Relaxed structures from a DFT study of Fe on Bi's site in Bi2Te3 (R-3m)

They can include metastable forms and reference structures, such as a clean host or a free molecule. Learned potentials proposed many of the starting structures, and made any amorphous part.

A periodic cell (Bi19FeTe30, net moment 5 μB), relaxed in DD-RSH-CAM:
50
Lattice="-10.9873 3.8061 0 -2.1975 6.3435 -10.4599 -2.1975 -8.8809 -10.4599" pbc="T T T"
Bi -8.744 0.014 -18.874
Bi -13.174 -0.013 -18.847
Te -10.977 -1.289 -17.129
Te -6.585 -1.294 -17.123
Te -13.168 2.505 -17.133
Te -13.185 -2.5 -14.263
Te -8.772 -2.501 -14.261
Te -4.373 -2.489 -14.277
Te -6.574 1.312 -14.274
Te -10.955 1.288 -14.225
Te -13.177 5.104 -14.249
Te -8.829 5.097 -14.219
Bi -11 -3.794 -12.519
Bi -6.576 -3.788 -12.51
Bi -13.169 -0.001 -12.538
Bi -8.767 0 -12.527
Bi -4.405 0.012 -12.523
Bi -11.017 3.827 -12.472
Bi -6.621 3.826 -12.502
Bi -13.231 7.644 -12.528
Te -8.789 -5.068 -10.471
Te -10.977 -1.26 -10.485
Te -8.795 2.549 -10.454
Te -4.407 2.531 -10.451
Te -11.003 6.341 -10.461
Te -6.605 6.334 -10.469
Te -4.394 -4.955 -10.4
Te -6.499 -1.311 -10.411
Te -2.316 -1.319 -10.352
Fe -4.375 -2.508 -8.519
Bi -2.166 -6.317 -8.398
Bi -8.703 -2.539 -8.402
Bi -11.032 1.239 -8.394
Bi -6.573 1.224 -8.368
Bi -2.239 1.213 -8.369
Bi -8.796 5.043 -8.394
Bi -4.382 5.062 -8.392
Te -6.416 -3.76 -6.864
Te -2.325 -3.789 -6.808
Te -4.42 -0.209 -6.791
Te -2.21 3.775 -6.651
Te -8.807 -0.057 -6.642
Te -11.016 3.748 -6.641
Te -6.603 3.763 -6.647
Te -2.225 -1.184 -3.789
Te -8.791 2.573 -3.807
Te -4.391 2.576 -3.8
Bi -6.615 1.299 -2.033
Bi -2.219 1.346 -2.021
Te -0.007 -0.012 -0.02
